* NiTaNb2W4 (C2/m): vdW-DF3-opt2 electronic DOS in a window of about ±0.2 eV centered on the Fermi energy 0.824 states/eV per atom
* Sn4Hg2S3Te3 (Pm), at 2 GPa: PBEsol (remark: doubtful: the gap is so narrow that the bands may be inverted) electron effective mass 0.15 mₑ
* Ta2MoWSi2C6 (Cm): PBEsol volume 12.2 Å^3/atom
* tetragonal strontium titanium trioxide (I4/mcm): SevenNet-l3i5+D3(BJ) (machine-learned potential) volume 12.0 Å^3/atom; vs experiment: volume = 11.84 Å³/atom (diffraction)
* MgCu2Zn3O6 (P31m): LDA net magnetic moment μ 0.16 μB/atom
* Sc5HfN6 (C2/m): PBEsol volume 11.2 Å^3/atom
* Mo3NbC2N2 (R-3m): optPBE-vdW formation energy per atom -0.25 eV atom⁻¹
* Al5MoRh4 (P4/mmm): LDA (VWN) electronic DOS in a window of about ±0.2 eV centered on the Fermi energy 0.535 states/eV per atom, largest atomic spin magnetic moment 0.008 Bohr magnetons
* gadolinium orthovanadate (P4/nbm): r2SCAN net magnetic moment μ 1.17 μB/atom
* MoS2 (P-6m2), at 2 GPa: vdW-DF-cx hole eff. mass (directional harmonic avg.) 0.759 mₑ; vs experiment: MoS2 (2H, P63/mmc) at ambient pressure: hole mass = 0.8 m_e (in the basal plane, 20 K, ARPES)
* C4H9NO4Se (Pc): LDA computed direct band gap 3.720 eV
* ordered Mo0.75W0.25O3 (Cm), (001)-plane biaxial strain: +1%: HSEsol computed band gap 3.09 eV